Calculated properties

MACE-MPA-0 (machine-learned potential) predicts that Ba3InSb2O9 [P-3m1, No. 164] has a bulk modulus K of 114 GPa.

DFT-r2SCAN gives HgAlGaSe2 [C2/m, No. 12] a bulk modulus K of 20 GPa.

DFT-PBEsol gives NbAu2Ag [R3m] a bulk modulus K of 159 GPa.

PET-MAD-S 1.6 (machine-learned potential) predicts that Zr8In4AlGa3 [I4/mmm, No. 139] has a bulk modulus K of 93 GPa.

When RuO2 (P42/mnm) is measured, the bulk modulus is 270 GPa (single crystal, high-pressure single-crystal X-ray diffraction). MACE-MPA-0 (machine-learned potential) gives rutile-type RuO2 a bulk modulus K of 227 GPa.

DFT-PBEsol predicts that Mg3PtAu2 [P4/mmm, No. 123] has a bulk modulus K of 104 GPa.

EAM (force field) predicts that Co2Ni2Cu3 [R-3m, No. 166] has a bulk modulus K of 149 GPa.

PET-OMat-S (machine-learned potential) predicts that Y6PSb5 [C2/m, No. 12] has a bulk modulus K of 60 GPa.

PET-OMat-S (machine-learned potential) predicts that Ti5RhPd4 [P4/mmm, No. 123] has a bulk modulus K of 151 GPa.

PET-OMAD-S (machine-learned potential) gives RbScHgBr6 [P312, No. 149] a bulk modulus K of 12 GPa.

DFT-PBEsol gives MgTi2Ga2 [P4/mbm] a bulk modulus K of 105 GPa.

SevenNet-0 (machine-learned potential) gives Ti2TaSb [P4/mmm, No. 123] a bulk modulus K of 124 GPa.

DFT-HSE06 gives Ba2AgZn3Sb4 [P-4m2, No. 115] a bulk modulus K of 49 GPa.

SevenNet-0+D3(BJ) (machine-learned potential) predicts that WMo4S5Se5 [Cm, No. 8] has a bulk modulus K of 53 GPa.

DFT-PBEsol gives Y6GaSb2 [P-62m, No. 189] a bulk modulus K of 64 GPa.

SevenNet-l3i5+D3(BJ) (machine-learned potential) predicts that YCuS2 [P3m1] has a bulk modulus K of 85 GPa.

PET-OMat-S+D3(BJ) (machine-learned potential) predicts that Mg2Cd2HgSeTe4 [C2, No. 5] has a bulk modulus K of 41 GPa.

DFT-r2SCAN predicts that Fe6Co5Ni [P-3m1] has a bulk modulus K of 193 GPa.

DFT-PBEsol gives Ti2CoGa3 [P6_3/mmc, No. 194] a bulk modulus K of 149 GPa.

MEAM (force field) predicts that VPd [P4/mmm, No. 123] has a bulk modulus K of 220 GPa.

MACE-MPA-0 (machine-learned potential) gives CsAlSe2 [C2/c, No. 15] a bulk modulus K of 15 GPa.

MEAM (force field) predicts that VPt7 [I4/mmm] has a bulk modulus K of 285 GPa.

DFT-r2SCAN gives Sc3CuAl2 [P4/mmm, No. 123] a bulk modulus K of 86 GPa.

DFT-PBEsol gives ZrMoO5 [C2/c, No. 15] a bulk modulus K of 36 GPa.

DFT-PBEsol gives Ca4AlSn3 [I4/mcm] a bulk modulus K of 43 GPa.

DFT-r2SCAN predicts that CrPt2Al [P4/mmm, No. 123] has a bulk modulus K of 195 GPa.

DFT-PBEsol predicts that Cu5Si [P-62m, No. 189] has a bulk modulus K of 170 GPa.

DFT-PBEsol gives MgTi2Mo [P4/mmm, No. 123] a bulk modulus K of 98 GPa.

DFT-PBEsol gives Co6Ga5Ge [Cmmm, No. 65] a bulk modulus K of 198 GPa.

DFT-PBEsol gives MgCu2GeSe4 [I-42m, No. 121] a bulk modulus K of 64 GPa.

SevenNet-0 (machine-learned potential) gives Nb2CN [Imm2, No. 44] a bulk modulus K of 278 GPa.

PET-MAD-S 1.6 (machine-learned potential) predicts that Pd7SnGe2 [I4/mmm, No. 139] has a bulk modulus K of 142 GPa.